Calculated properties

When a sheet of Te₂As₂S (bilayer, 180° twist, Te on top of S) is calculated with rVV10, the electron affinity χ is 4.36 eV.

We ran HISS on CoSnPb (#125) (2/2 superlattice) and found that its calculated band gap Eg is 0.00 eV.

When Co₂HfSiGe (#107) (3/3 superlattice) is calculated with DFT (PBEsol), the calculated band gap Eg is 0.00 eV.

We ran HSE06 hybrid DFT on MgCu₂SnS₄ (#111) and found that its calculated band gap Eg is 1.21 eV. Experimentally, MgCu2SnS4 (I-42m) has a band gap of 1.6 eV.

We ran r2SCAN meta-GGA on HfCrCu₆ (#123) (1/1 superlattice) and found that its magnetic moment is 0.59 μB/atom.

We ran r2SCAN meta-GGA on Cu4TiGeSe6 (Cm) and found that its formation enthalpy is -0.49 eV/atom.

When AgAuCu4 (Amm2) (1 + 1 superlattice) is calculated with r2SCAN meta-GGA, the calculated band gap Eg is 0.00 eV.

We ran r2SCAN meta-GGA on antiperovskite Sr₃SnO and found that its mass density is 4.825 g/cm^3, its ⟨dNN⟩ is 2.790 angstrom, its cell length a is 5.153 angstrom and its mean bond length at the Sr site for 2-fold coordination is 2.576 angstrom. In experiments on it, the density is 4.78 g/cm³ (perovskite type) and a = 5.139 Å (cubic antiperovskite, single crystal, literature diffraction value).

We ran HISS on a sheet of Ni₃GaTe₂ (180°-twisted bilayer, Te-on-Te stacking) and found that its calculated band gap Eg is 0.00 eV.

When Cs2Cu2SSe (Amm2) is calculated with HSE06 hybrid DFT, the calculated band gap Eg is 2.80 eV.

We ran HISS on a sheet of SnHgSe2 and found that its calculated direct band gap is 0.982 eV.

When Mn₂VSi (#216) is calculated with HSE06 hybrid DFT (remark: doubtful), the magnetic moment is 0.25 μB/atom.

When YLuTa₂N₄ (#187) (2/2 superlattice) is calculated with AM05, the density of states within about 0.4 eV of the Fermi energy is 0.042 states/eV per atom.

We ran DFT (PBEsol) on HgCu2SbS4 (I-42m) and found that its formation enthalpy is -0.19 eV/atom.

We ran SevenNet-l3i5 (machine-learned potential) on YLuBi₂O₈ (#5) (1/1 superlattice) and found that its formation enthalpy is -2.01 eV/atom.

We ran DFT (PBEsol) on FeRuN₄ (#18) (2/2 superlattice) and found that its formation enthalpy is 0.06 eV/atom.

When CoNiSi₂ (#25) (1/1 superlattice) is calculated with DFT (PBEsol), the density of states within about 0.4 eV of the Fermi energy is 0.422 states/eV per atom, the electron spin polarization in an energy window around EF is -13.08 % and the largest atomic spin magnetic moment is 0.289 Bohr magnetons.

We ran PET-OMat-S (machine-learned potential) on In₂Al₂PNSb₂ (#115) (2/2 superlattice) and found that its volume per atom is 24.5 Å3/atom.

We ran MACE-MPA-0 (machine-learned potential) on SrCaMgPAs (#36) and found that its formation enthalpy is -1.08 eV/atom.

When Cr4AlGa (P4/nmm) (2 + 2 superlattice) is calculated with DFT (PBEsol), the volume per atom is 12.1 Å3/atom.

When a sheet of NbS₂H (bilayer, 180° twist, S on top of Nb) is calculated with r2SCAN+D3(BJ), the electron affinity χ is 4.40 eV.

We ran r2SCAN meta-GGA on Mg₂SnSiN₄ (#8) (1/1 superlattice) and found that its calculated band gap Eg is 1.80 eV.

We ran r2SCAN meta-GGA on Y2SnGe (Amm2) (1 + 1 superlattice) and found that its volume per atom is 25.2 Å3/atom.

We ran r2SCAN meta-GGA on HfWSi (#62) and found that its formation enthalpy is -0.66 eV/atom.

We ran r2SCAN meta-GGA on MnNbCo4 (F-43m) (1 + 1 superlattice) and found that its volume per atom is 12.4 Å3/atom.

When KRbInCuCl₆ (#216) (1/1 superlattice) is calculated with r2SCAN meta-GGA, the formation enthalpy is -1.58 eV/atom.

We ran r2SCAN+rVV10 on Ba₂La₄FeCo (#160) (1/1 superlattice) and found that its calculated band gap Eg is 0.00 eV.

When AgNi (#65) is calculated with EAM (force field), the volume per atom is 14.5 Å3/atom.

When Ge₂HfZrO₆ (#6) (1/1 superlattice) is calculated with SevenNet-l3i5 (machine-learned potential), the formation enthalpy is -2.43 eV/atom.

We ran HSE06 hybrid DFT on GdScCu₄ (#51) (1/1 superlattice) and found that its volume per atom is 17.2 Å3/atom.

We ran B1WC on Cs₃RbSn₄Bi₂Sb₂ (#6) (2/2 superlattice) (remark: doubtful: the step to a band edge, which was taken from another method's bands, may not hold here) and found that its calculated band gap Eg is 0.56 eV.

When MgAu2Ga (P63/mmc) is calculated with WC, the density of states within about 0.4 eV of the Fermi energy is 0.225 states/eV per atom.